{"compound": "hexagonal Zr5Ge3(10-12)", "space_group": "No. 193", "method": "GGA-PBEsol", "γ_surf [J m⁻²]": 1.90}
{"compound": "ZrFeSi", "space_group": "Pnma", "system": "(112) surface", "method": "r2SCAN+rVV10", "γ_surf [J m⁻²]": 2.37}
{"compound": "Ir4Si5", "space_group": "P21/m", "method": "r2SCAN+rVV10", "B0 [GPa]": 225}
{"compound": "tetragonal BaSr3Ti4O12", "space_group": "No. 123", "method": "HSE", "theoretical electronic band gap Eg with SOC included [eV]": 3.28, "expt.": "Ba0.25Sr0.75TiO3 (alloy, Pm-3m): band gap = 3.4 eV (film, UV-vis spectrophotometry)"}
{"compound": "orthorhombic Y2AuTe", "space_group": "No. 63", "method": "r2SCAN+rVV10", "shear modulus [GPa]": 34, "E [GPa]": 89}
{"compound": "monoclinic Pd4PbSnBi2", "space_group": "No. 8", "method": "r2SCAN+rVV10", "elongation of the crystal's equilibrium form": 1.04, "Wulff shape flatness": 1.14, "percentage of total facet area from the dominant form in the equilibrium morphology [%]": 47, "surface energy weighted by Wulff facet area fractions [J m⁻²]": 0.849, "formation energy E_f of 5 nm NPs [eV/atom]": -0.190, "Wadell sphericity of the Wulff polyhedron": 0.90}
{"compound": "tetragonal Mg4ZnO5", "space_group": "No. 87", "method": "G0W0 with the Bethe-Salpeter equation (from r2SCAN)", "remark": "estimated for the indirect exciton, with the direct one at 6.55 eV", "theoretical optical energy gap from BSE on top of G0W0 [eV]": 5.89}
{"compound": "Ba2ZnF6", "space_group": "I4/mmm", "method": "r²SCAN", "remark": "with most of the surface rearranged", "elongation of the crystal's equilibrium form": 1, "Wulff shape flatness": 1.041, "percentage of total facet area from the dominant form in the equilibrium morphology [%]": 91, "surface energy weighted by Wulff facet area fractions [J m⁻²]": 0.46, "formation energy E_f of 5 nm NPs [eV/atom]": -3.604, "Wadell sphericity of the Wulff polyhedron": 0.88}
{"compound": "Ge5TeSe4", "space_group": "C2/m", "system": "no spin", "method": "r2SCAN+rVV10", "mean atomic volume [Å3/atom]": 24.8}
{"compound": "orthorhombic GaNb3O9(001)", "space_group": "No. 26", "method": "r²SCAN", "remark": "may be polar", "γ_surf [J m⁻²]": 0.71}
{"compound": "tetragonal Ag2MgBr4", "space_group": "No. 121", "method": "r2SCAN+rVV10", "heat of formation [eV/atom]": -0.90}
{"compound": "monoclinic Cd(C6H4N5)2·2H2O", "space_group": "No. 14", "method": "G₀W₀@r2SCAN", "theoretical Eg^QP (G₀W₀) [eV]": 5.65}